{"formula": "CdEuSTe", "sg": "#160", "xc": "SCAN", "Fermi velocity averaged over the Fermi surface [10⁵ m/s]": 1.266, "max. atomic spin moment ms [Bohr magnetons]": 6.633}
{"formula": "CoFeNiPt", "sg": "#47", "xc": "SCAN", "remark": "doubtful", "Fermi velocity averaged over the Fermi surface [10⁵ m/s]": 5.366}
{"formula": "CoO₂Pt delafossite", "case": "+3% uniaxial strain along [0001]", "xc": "DFT (PBEsol)", "Fermi velocity averaged over the Fermi surface [10⁵ m/s]": 5.502, "strain energy per atom [meV per atom]": 14.50, "uniaxial stress σ (positive in tension) [GPa]": 15.47}
{"formula": "Ru₂TaTi", "sg": "#123", "case": "+4.5% shear strain between [110] and [001]", "xc": "DFT (PBE)", "Fermi velocity averaged over the Fermi surface [10⁵ m/s]": 3.321, "strain energy per atom [meV per atom]": 8.795, "stress in shear [GPa]": 4.099}
{"formula": "L12 Pt₃Sc", "sg": "#221", "xc": "r2SCAN meta-GGA", "remark": "doubtful", "Fermi velocity averaged over the Fermi surface [10⁵ m/s]": 4.021}
{"formula": "FeMoNi₂", "sg": "#123", "xc": "DFT (PBE)", "remark": "doubtful", "Fermi velocity averaged over the Fermi surface [10⁵ m/s]": 3.135, "electron spin polarization in an energy window around EF [%]": -22.94}
{"formula": "delta′-niobium mononitride", "xc": "DFT-LDA", "remark": "doubtful", "Fermi velocity averaged over the Fermi surface [10⁵ m/s]": 4.718}
{"formula": "AgIn₂", "sg": "#191", "xc": "WC", "Fermi velocity averaged over the Fermi surface [10⁵ m/s]": 11.20}
{"formula": "half-Heusler CoNbSb", "sg": "#216", "xc": "r2SCAN meta-GGA", "Fermi velocity averaged over the Fermi surface [10⁵ m/s]": 2.220}
{"formula": "ScNbH2", "sg": "Pmmm", "case": "+2.4% uniaxial strain along [100], other dimensions held", "xc": "r2SCAN meta-GGA", "remark": "doubtful", "Fermi velocity averaged over the Fermi surface [10⁵ m/s]": 3.381}
{"formula": "L12 Ni₃Pd", "xc": "DFT-LDA", "remark": "doubtful", "Fermi velocity averaged over the Fermi surface [10⁵ m/s]": 2.458}
{"formula": "Mo₂PtRh", "sg": "#25", "case": "+0.8% biaxial strain in the (100) plane", "xc": "r2SCAN meta-GGA", "remark": "doubtful", "Fermi velocity averaged over the Fermi surface [10⁵ m/s]": 4.281}
{"formula": "barium monosilicide (BaSi)", "sg": "#63", "case": "+1.5% biaxial strain in the (001) plane", "xc": "DFT (PBEsol)", "remark": "doubtful", "Fermi velocity averaged over the Fermi surface [10⁵ m/s]": 2.978}
{"formula": "N₂TiW", "sg": "#187", "xc": "r2SCAN meta-GGA", "Fermi velocity averaged over the Fermi surface [10⁵ m/s]": 2.452}
{"formula": "L12 AgCu₃", "sg": "#221", "case": "-2% biaxial strain in the (001) plane", "xc": "DFT (PBEsol)", "remark": "doubtful", "Fermi velocity averaged over the Fermi surface [10⁵ m/s]": 8.348}
{"formula": "CdHgSTe", "sg": "P4/mmm", "case": "on the lattice of GeHgSTe", "xc": "DFT (PBE)", "remark": "doubtful", "Fermi velocity averaged over the Fermi surface [10⁵ m/s]": 7.475}
{"formula": "MnPt3", "sg": "Pm-3m", "case": "on the lattice of MnCo3", "xc": "r2SCAN meta-GGA", "remark": "doubtful", "Fermi velocity averaged over the Fermi surface [10⁵ m/s]": 5.584}
{"formula": "ruthenium aluminide (RuAl)", "sg": "#221", "case": "on the lattice of NiAl", "xc": "PBE+SOC", "remark": "doubtful", "Fermi velocity averaged over the Fermi surface [10⁵ m/s]": 6.640}
{"formula": "Mn₂OS", "sg": "#187", "case": "at 10 GPa", "xc": "DFT (PBEsol)", "remark": "doubtful", "Fermi velocity averaged over the Fermi surface [10⁵ m/s]": 2.835}
{"formula": "barium monogermanide (BaGe)", "sg": "#63", "xc": "AM05", "remark": "doubtful", "Fermi velocity averaged over the Fermi surface [10⁵ m/s]": 3.428}
{"formula": "manganese(II) telluride (MnTe)", "sg": "#194", "case": "+1.5% biaxial strain in the (11-20) plane", "observed": "MnTe (P63/mmc): ordered moment 4.62 μB (for Mn, at 2 K, by neutron diffraction, on a single crystal)", "xc": "DFT-LDA", "Fermi velocity averaged over the Fermi surface [10⁵ m/s]": 3.165, "max. atomic spin moment ms [Bohr magnetons]": 4.232, "strain energy per atom [meV per atom]": 2.514, "average of the two in-plane principal stresses (tension taken as positive) [GPa]": 1.397}
{"formula": "zirconium mononitride (ZrN)", "sg": "#194", "xc": "DFT (PBE)", "remark": "doubtful", "Fermi velocity averaged over the Fermi surface [10⁵ m/s]": 4.586}
{"formula": "B2 IrAl", "sg": "Pm-3m", "case": "at 1.5 GPa", "observed": "IrAl (Pm-3m) at ambient pressure: melting point 2393 K (phase-diagram study by thermal analysis)", "xc": "r2SCAN meta-GGA", "Fermi velocity averaged over the Fermi surface [10⁵ m/s]": 5.099, "Tm [K]": 2737}
{"formula": "AlTa", "sg": "#123", "xc": "DFT (PBEsol)", "Fermi velocity averaged over the Fermi surface [10⁵ m/s]": 5.453, "elastic constant C11 [GPa]": 367.8, "elastic constant C12 [GPa]": 36.95, "elastic constant C13 [GPa]": 115.7, "elastic constant C33 [GPa]": 236.8, "elastic constant C44 [GPa]": 114.6}
{"formula": "α′-Ag3In", "sg": "Pm-3m", "case": "at 15 GPa", "xc": "DFT (PBE)", "Fermi velocity averaged over the Fermi surface [10⁵ m/s]": 12.76}
{"formula": "AgIr", "sg": "#166", "xc": "DFT (PBE)", "Fermi velocity averaged over the Fermi surface [10⁵ m/s]": 3.463, "electron spin polarization in an energy window around EF [%]": -13.91, "max. atomic spin moment ms [Bohr magnetons]": 0.392}
{"formula": "AuSn₃", "sg": "#225", "xc": "r2SCAN meta-GGA", "remark": "doubtful", "Fermi velocity averaged over the Fermi surface [10⁵ m/s]": 10.26}
{"formula": "AlGa", "sg": "#123", "case": "at 8 GPa", "xc": "DFT (PBE)", "Fermi velocity averaged over the Fermi surface [10⁵ m/s]": 15.32}
{"formula": "CuW₃", "sg": "#225", "xc": "DFT (PBEsol)", "remark": "doubtful", "Fermi velocity averaged over the Fermi surface [10⁵ m/s]": 2.589}
{"formula": "zinc tin nitride (ZnSnN₂)", "sg": "#187", "xc": "r²SCAN+rVV10", "remark": "doubtful", "Fermi velocity averaged over the Fermi surface [10⁵ m/s]": 2.888}
{"formula": "WRe2", "sg": "Fmmm", "xc": "DFT (PBE)", "remark": "doubtful", "Fermi velocity averaged over the Fermi surface [10⁵ m/s]": 6.495}
{"formula": "hcp Ni", "sg": "P63/mmc", "xc": "DFT (PBEsol)", "remark": "doubtful", "Fermi velocity averaged over the Fermi surface [10⁵ m/s]": 2.161}